| formula | space group | case | experiment | method | remark | result |
|---|---|---|---|---|---|---|
| Mn3AlC | #221 | no spin | - | GGA-PBE | - | mean density of states in a window of roughly ±0.4 eV centred on EF 1.582 states/eV per atom; ΔE vs. FM start 154.6 meV per Mn atom |
| Cs2Rb2Cl3Br | #99 | +1.6% biaxial strain in the (100) plane, other dimensions held | - | B3LYP | - | calculated bandgap 5.98 eV |
| Mo4S7Se | #156 | -0.5% biaxial strain in the (0001) plane | - | PBE+D3(BJ) | - | out-of-plane strain normal to (0001) 0.177 % |
| HfZrO4 | #7 | -4.5% biaxial strain in the (001) plane | - | PET-MAD-S 1.6 (machine-learned potential) | - | average volume per atom 10.6 Å3/atom |
| ZnSiN2 | #156 | - | - | GGA-PBEsol | - | hole eff. mass (directional harmonic avg.) 0.616 m_e |
| Be12V | #139 | +0.5% biaxial strain in the (001) plane | - | GGA-PBEsol | - | out-of-plane strain normal to (001) -0.133 % |
| Cd3S2Se | P31m | - | - | HSE06@PBE | - | calculated bandgap 1.80 eV |
| Ga3AlN4 | #156 | - | Ga3AlN4 (alloy, P63mc): band gap 3.95 eV (film, 106 nm, 300 K, spectroscopic ellipsometry) | LDA | - | calculated direct gap Eg,dir 2.470 eV |
| C54 TiSi2 | #70 | -1% uniaxial strain along [001] | - | GGA-PBEsol | - | mean density of states in a window of roughly ±0.2 eV centred on EF 0.356 states/eV per atom; energy relative to the unstrained structure 1.979 meV per atom; axial stress under uniaxial loading (tensile positive) -4.305 GPa |
| ZrWC2 | #187 | +1% biaxial strain in the (0001) plane | - | PET-OMat-S (machine-learned potential) | without LO-TO splitting | top zone-centre optical mode 672 cm⁻¹ |
| alpha-Si3N4 | - | -3.6% biaxial strain in the (0001) plane, other dimensions held | - | SevenNet-0 (machine-learned potential) | - | energy relative to the unstrained structure 48.47 meV per atom; average in-plane stress (tensile positive) -21.42 GPa |
| Fe3Se4 | #12 | - | volume 17.70 Å³/atom (diffraction) | MACE-MPA-0 (machine-learned potential) | - | average volume per atom 16.4 Å3/atom |
| CrRbO2 | #166 | at 10 GPa | - | r²SCAN | - | maximum local spin moment 2.862 μ_B |
| nevskite (BiSe) | #164 | -2.4% biaxial strain in the (0001) plane | - | PBE+D3(BJ) | - | calculated bandgap 0.00 eV |
| HfTiVN3 | #107 | - | - | MACE-MPA-0 (machine-learned potential) | - | bulk modulus B0 254 GPa |
| Ca2PbF6 | #164 | +0.5% biaxial strain in the (11-20) plane | - | GGA-PBE | - | energy relative to the unstrained structure 0.237 meV per atom; average in-plane stress (tensile positive) 0.517 GPa |
| Hf2ZrSnO8 | #1 | +2.4% uniaxial strain along [001], other dimensions held | - | GGA-PBEsol | - | energy relative to the unstrained structure 5.970 meV per atom; axial stress under uniaxial loading (tensile positive) 7.132 GPa |
| fluorite CdF2 | Fm-3m | on the lattice of CaF2 | unstrained CdF2 (Fm-3m): smallest direct gap 8.7 eV | PBE0@PBE | - | calculated direct gap Eg,dir 6.401 eV |
| GaAlAsSb | R3m | - | - | GGA-PBEsol | doubtful: it includes the strain energy of another functional's geometry | E_f -0.22 eV per atom |
| Hf4ZrC4O | #160 | +0.8% uniaxial strain along [1-100] | - | GGA-PBE | - | lattice parameter a 3.311 Å; unit-cell edge length c 40.07 Å; D_calc 11.44 g cm⁻³; average distance from each atom to its closest neighbor 2.283 Å; smallest first-neighbour distance of hafnium 2.231 Å; maximum first-shell Hf–neighbour separation r_max 2.399 Å |
| Li5TaO5 | #12 | +1.6% uniaxial strain along [100] | - | HSE | - | calculated direct gap Eg,dir 5.364 eV |
| Hf4CrN5 | I4/m | -3% biaxial strain in the (001) plane | - | GGA-PBEsol | doubtful | mean density of states in a window of roughly ±0.2 eV centred on EF 0.331 states/eV per atom; maximum local spin moment 1.854 μ_B; energy relative to the unstrained structure 48.04 meV per atom |
| Y2Al3B3N8 | Pm | on the lattice of In2Al3B3N8 | - | r²SCANh | - | calculated bandgap 2.44 eV |
| Ge2SSe | #166 | at 1 GPa | - | GGA-PBEsol | - | relative volume change -1.374 % |
| HfTiW4 | #216 | - | - | GGA-PBE | - | lattice parameter a 7.547 Å; D_calc 14.86 g cm⁻³; average distance from each atom to its closest neighbor 2.821 Å; smallest first-neighbour distance of tungsten 2.667 Å; maximum first-shell W–neighbour separation r_max 2.670 Å |
| tetragonal BiOCl | P4/nmm | - | - | PBE+D3(BJ) | - | low-frequency dielectric constant 40.0 |
| BiSbS2I2 | #31 | - | - | SevenNet-0+D3(BJ) (machine-learned potential) | - | lowest optical phonon frequency at Γ (imaginary shown as negative) 27.18 cm⁻¹ |
| Mg2SiO4 | Fd-3m | - | volume 9.36 Å³/atom (diffraction) | MACE-MPA-0 (machine-learned potential) | - | average volume per atom 9.8 Å3/atom |
| Pb2NCl | R-3m | - | - | LDA | - | lowest optical phonon frequency at Γ (imaginary shown as negative) 63.43 cm⁻¹ |
| CuIn2SnO6 | #187 | - | - | GGA-PBEsol | - | mean density of states in a window of roughly ±0.2 eV centred on EF 0.210 states/eV per atom; maximum local spin moment 0.546 μ_B |
| YScGa6N8 | #12 | - | - | r²SCAN | - | E_f -0.55 eV per atom |
| TlKAs2F12 | #2 | - | - | HSE06@PBE | - | calculated direct gap Eg,dir 6.404 eV |